B6O (R-3m) by optB86b-vdW → isotropic shear modulus 205 GPa, isotropic Young's modulus 473 GPa, isotropic Poisson's ratio 0.154, elastic constant C11 581 GPa, elastic constant C12 124 GPa, elastic constant C13 51.7 GPa; vs experiment: shear modulus 207 GPa (polycrystal, 99% dense, pulse-echo ultrasound), Young's modulus 459 GPa (ceramic, 298 K, with <1% B2O3, extrapolated to zero porosity)